DFT results

Ta₅Ru [No. 65], [100] axis strained uniaxially by +4.5%; r²SCAN; cell volume per atom 17 Å³ per atom
mercury dibromide [No. 36]; r2SCAN+D3(BJ); cell volume per atom 32 Å³ per atom [lab value: volume 32.73 Å³/atom (diffraction)]
WTaNb₂C₂ [No. 156]; PET-OMAD-S (machine-learned potential); cell volume per atom 13 Å³ per atom
Pt₃Au [No. 65]; optB88-vdW; cell volume per atom 16 Å³ per atom
Mg₂Pd₃Sb [No. 164], under biaxial strain of -2.4% in the (0001) plane; vdW-DF; cell volume per atom 18 Å³ per atom
B₄N₃P [No. 8], under biaxial strain of -1.5% in the (001) plane; vdW-DF2; cell volume per atom 7 Å³ per atom
Ag₂HgGeTe₄ [No. 121], under biaxial strain of +1.5% in the (100) plane; HSE; cell volume per atom 33 Å³ per atom
ZnIr₂Sn₂ [No. 164]; vdW-DF-cx; cell volume per atom 18 Å³ per atom
CoAg7 [Fmmm]; r²SCAN; cell volume per atom 17 Å³ per atom
barium iron tantalate [No. 225]; GGA-PBEsol (remark: not the ground state); cell volume per atom 13 Å³ per atom
Hg4ZnS5 [I-4m2], +1% uniaxial strain along [100]; Hartree-Fock; cell volume per atom 27 Å³ per atom
Ti2Pd2NiCuZn2 [P-4m2]; r²SCAN; cell volume per atom 14 Å³ per atom